formula & symmetry & theory & calculated bandgap [eV] & experiment \\
\hline
Be1 O1 & Fm$\bar{3}$m, cubic & HSE06 & 10.28 & Be1 O1 (wurtzite, P63mc): band gap = 10.6 eV \\